* ZnCd6MgS8 (P-42m, No. 111), neutral Mg antisite on the Cd site (site 1 of 3), 32-atom host supercell, chemical potentials taken from the elemental phases: optB88-vdW (remark: doubtful: it includes the strain energy of another functional's geometry) formation energy -1.83 eV
* SnPb2S3(001) surface (Immm, No. 71), thickness t = 6.2 Å: LDA calculated band-gap energy 0.00 eV
* UCaBa2O6 (P21/c, No. 14): HSE06 lattice parameter along the a axis 6.144 Å, cell length b 6.130 Å, unit-cell edge length c 10.60 Å, crystallographic density Dx 6.613 g/cm^3, mean nearest-neighbour (NN) spacing 2.219 Å, β angle of the conventional unit cell 125.3 deg [observed: a = 6.162, b = 6.118 Å (powder, 298 K, synchrotron X-ray and neutron Rietveld refinement in P21/n, on the paper's own axes)]
* InAlPAs (I212121): HSE06 calculated max. energy gap near EF 2.041 eV, calculated highest occupied to lowest unoccupied eigenvalue gap 2.041 eV
* MgZrRhIn (F-43m): vdW-DF-C09 electron band mass 0.70 m0
* Pt, (111)-cut slab, approximately 9 Å thick: PBEsol+SOC workfunction 5.79 eV
* Ga4PtRu2 (I4/mmm, No. 139), neutral Ru antisite on the Ga site, 28-atom host supercell, chemical potentials taken from the elemental phases: r2SCAN formation energy 1.98 eV
* Mo2Ti2C3 (R-3m, No. 166), N substituting for C (next to 6 Ti), 1 out of 12: mBEEF (remark: doubtful: it includes the strain energy of another functional's geometry) substitution energy E_sub -2.17 eV